ordered In0.5Al0.5Sb0.25As0.75 [#115], uniaxially strained by -1.5% along [001] by r2SCAN (remark: without LO-TO splitting) -> top optical phonon 352 cm-1
Zn2GeTe4 [#82] by PBEsol -> energy of formation -0.22 eV/atom
NbAsP [P-1] by TM -> calculated band gap 0.00 eV
ordered Ge0.75Si0.25 [#115], 2 GPa by r2SCAN -> change in volume -2.476 %
NiGe [#129] by PBEsol (remark: without LO-TO splitting) -> top optical phonon 284 cm-1
Cs2SeI4 [#139], (001) in-plane biaxial strain of -1.5% by HSE06 -> calculated band gap 2.30 eV
YZr2N3 [#164] by RPA@r2SCAN (remark: doubtful: it includes the strain energy of another functional's geometry) -> energy of formation -1.88 eV/atom
TiNb2 [#139] by vdW-DF3-opt2 -> volume 17.3 Å³/atom
LaPt2Zn3 [#191] by PET-MAD-S 1.6 (machine-learned potential) -> lowest optical phonon at the zone centre (negative if imaginary) 83.52 cm⁻¹
RbTlO [#160] by r2SCAN (remark: doubtful) -> hole mass (harmonic mean over directions) 2.161 m_e
VAu [#10] by SevenNet-l3i5 (machine-learned potential) -> energy of formation 0.09 eV/atom
RbLiMgTe2 [I-4m2] by PBEsol -> volume 31.1 Å³/atom
Y2AuIn [#123] by r2SCAN -> density 8.172 g/cm³, mean distance to the nearest neighbour 3.146 Å, lattice constant a 3.595 Å, lattice constant c 7.699 Å, mean distance from the Au site to its 8 nearest neighbours 3.102 Å
ordered CdS0.2Se0.8 [#119] by PET-MAD-S 1.6 (machine-learned potential) -> lowest optical phonon at the zone centre (negative if imaginary) 34.69 cm⁻¹, mean lattice thermal conductivity at 300 K 6.932 W/(m K), lattice thermal conductivity across the c axis at 300 K 7.325 W/(m K), mean lattice thermal conductivity at 300 K with a single isotope of each element 7.088 W/(m K)
In4AlP5 [I-4m2] by evGW@r2SCAN -> calculated band gap 1.84 eV; vs expt.: Al0.2In0.8P (P63mc): band gap = 1.8 eV (nanostructure, 300 K, broad cathodoluminescence peak assigned to the shell)
Co5Pt [Cmmm] by HSE06 -> energy of formation -0.30 eV/atom
SrBaZnN2 [I4mm] by SevenNet-l3i5 (machine-learned potential) (remark: without LO-TO splitting) -> top optical phonon 698 cm-1
MgLa2SiO6 [I4/m] by HSE06 -> calculated band gap 4.94 eV
Pd4AuSn [#12], uniaxially strained by +0.75% along [001] by r2SCAN+SOC -> volume 16.1 Å³/atom
WRu3Si2 [#123] by PET-OMat-S (machine-learned potential) -> bulk modulus 265 GPa
Al2Si2SO5 [#8] by HISS -> shear modulus (Hill average) 88.76 GPa, Young's modulus (Hill average) 222.8 GPa, highest zone-centre vibration of the computed cell 933.0 cm⁻¹, energy of mixing from AlSiO3 and AlSiS3 in the P-31m structure 80.18 meV/atom, Poisson's ratio (Hill average) 0.255, longitudinal speed of sound in a polycrystal 9.213 km/s
anti-ThCr2Si2-type La2BiO2, shear strain of +2.25% between the [001] and [100] directions by HSE06 -> density of states within about 0.2 eV of the Fermi level 0.126 states/eV per atom, energy relative to the unstrained cell 0.828 meV/atom, shear stress 0.501 GPa
AgTaCl6 [#148], (0001) in-plane biaxial strain of +1.5% by HSE06 -> calculated band gap 3.39 eV
BeZn2STe2 [P63mc], +1.5% biaxial strain in the (11-20) plane by HSE06 -> volume 24.2 Å³/atom
CuInSn [#131] by PBEsol -> energy of formation -0.03 eV/atom
MnSnS4 [#10], shear strain of +3% between the [010] and [001] directions by r2SCAN -> density of states within about 0.2 eV of the Fermi level 0.044 states/eV per atom, spin polarisation near the Fermi level 35.48 %, largest spin moment on one atom 3.204 μB
Hf2TaVC4 [#65] by PBEsol -> elastic Debye temperature 612.8 K
Ni4Au [#166], 8 GPa by HSEsol (remark: doubtful: the cell isn't fully relaxed) -> calculated band gap 0.00 eV
ZrPt2 [#71], keeping the NbPt2 lattice by r2SCAN -> density of states within about 0.2 eV of the Fermi level 0.460 states/eV per atom, mean Fermi velocity 6.439 10⁵ m/s
Y3InS6 [R3] by r2SCAN+rVV10+SOC -> calculated smallest direct gap 2.489 eV
InSbSe2 [#123] by PBEsol (remark: without LO-TO splitting) -> top optical phonon 140 cm-1
Be3Zn3Se5Te [#156] by r2SCAN+rVV10 -> energy of formation -0.75 eV/atom